{"formula": "fcc Cs", "measured": "Cs (Im-3m): volume 111.66 Å³/atom (78 K, diffraction)", "xc": "revPBE+D3", "volume [Å³/atom]": 118.7}
{"formula": "cubic BaTiO3", "measured": "bulk modulus 200 GPa (cubic perovskite)", "xc": "HSE06", "bulk modulus [GPa]": 186}
{"formula": "alpha-Sn", "measured": "Sn (diamond cubic (alpha-Sn), Fd-3m): highest zone-centre phonon 198 cm⁻¹ (film, 300 K, Raman spectroscopy)", "xc": "optB86b-vdW", "remark": "without LO-TO splitting", "top optical phonon [cm-1]": 177}
{"formula": "ZrSeS", "sg": "P3m1, trigonal", "case": "geometry: r2SCAN-rVV10", "measured": "ZrSeS (P-3m1): band gap 1.46 eV (single crystal, n-type, approximate)", "xc": "G0W0@HSE06", "computed band gap [eV]": 1.71}
{"formula": "KCl", "measured": "volume 31.08 Å³/atom (298 K, diffraction)", "xc": "optB88-vdW", "volume [Å³/atom]": 30.5}
{"formula": "rocksalt LiCl", "measured": "volume 17.00 Å³/atom (diffraction)", "xc": "revPBE", "volume [Å³/atom]": 18.0}
{"formula": "m-HfO2", "measured": "a = 5.116, b = 5.172, c = 5.295 Å (on the paper's own axes)", "xc": "r2SCANh", "lattice constant a [Å]": 5.109, "lattice constant b [Å]": 5.172, "lattice constant c [Å]": 5.286, "cell angle β [degrees]": 99.44}
{"formula": "H-phase Ti2AlN", "xc": "PBE", "energy of formation [eV/atom]": -1.17}
{"formula": "Magnéli phase Ti4O7", "xc": "BEEF-vdW", "spin moment of Ti [μB]": 0.38}
{"formula": "γ-CuI", "measured": "longitudinal speed of sound 2.797 km/s (zincblende, single crystal, 300 K, Hill average of single-crystal constants, ultrasonic pulse), Debye temperature 181 K (zincblende)", "xc": "RPBE", "longitudinal speed of sound [km/s]": 3.05, "transverse speed of sound [km/s]": 1.62, "Debye temperature [K]": 172}
{"formula": "Hf2SnC MAX phase", "xc": "HSEsol", "volume [Å³/atom]": 16.9}
{"formula": "chalcopyrite CuGaS2", "xc": "PBE+D3", "energy of formation [eV/atom]": -0.59}
{"formula": "BaSm2CuO5", "sg": "Pnma, orthorhombic", "case": "at the r2SCAN geometry", "xc": "HSE06", "remark": "on the structure from r²SCAN", "electronic permittivity": 4.31}
{"formula": "NbF5", "sg": "C2/m, monoclinic", "measured": "formation enthalpy -1810 kJ/mol (298 K)", "xc": "r2SCAN", "energy of formation [eV/atom]": -3.35}
{"formula": "antifluorite Na2Te", "case": "geometry: r2SCAN-rVV10", "xc": "CAM-B3LYP", "computed band gap [eV]": 5.49}
{"formula": "tetragonal LaC2", "sg": "I4/mmm", "measured": "formation enthalpy -17 kcal/mol (298 K)", "xc": "rev-vdW-DF2", "energy of formation [eV/atom]": -0.24}
{"formula": "YCd4O(BO3)3", "sg": "Cm", "measured": "volume 11.94 Å³/atom (293 K, diffraction)", "xc": "r2SCAN+D3", "volume [Å³/atom]": 11.8}
{"formula": "argyrodite (Ag8GeS6)", "measured": "a = 15.147, b = 7.469, c = 10.584 Å (powder X-ray diffraction, on the paper's own axes)", "xc": "r2SCAN-L", "lattice constant a [Å]": 15.286, "lattice constant b [Å]": 7.527, "lattice constant c [Å]": 10.672}
{"formula": "HgIn2Te4", "sg": "I-42m, tetragonal", "xc": "r2SCAN+rVV10", "energy of formation [eV/atom]": -0.38}
{"formula": "Cr2GeC MAX phase", "measured": "a = 2.961, c = 12.122 Å (Cr2AlC type)", "xc": "MS2", "lattice constant a [Å]": 2.969, "lattice constant c [Å]": 11.962}
{"formula": "cubic CdIn2S4", "measured": "smallest direct gap 2.5 eV (300 K, reflectivity)", "xc": "MS2", "computed least direct gap [eV]": 1.71}
{"formula": "orthorhombic YFeO3", "sg": "Pnma, orthorhombic", "xc": "r2SCAN", "energy of formation [eV/atom]": -2.82}
{"formula": "VOCl", "sg": "Pmmn, orthorhombic", "case": "at the r2SCAN+U+rVV10 geometry", "measured": "band gap 2.0 eV (orthorhombic layered oxyhalide (FeOCl type), optical absorption)", "xc": "HSE06", "computed band gap [eV]": 3.05}
{"formula": "FeB-type HfSi", "measured": "a = 6.889, b = 3.772, c = 5.223 Å (diffraction, on the paper's own axes)", "xc": "HSE06+D3", "lattice constant a [Å]": 6.779, "lattice constant b [Å]": 3.724, "lattice constant c [Å]": 5.165}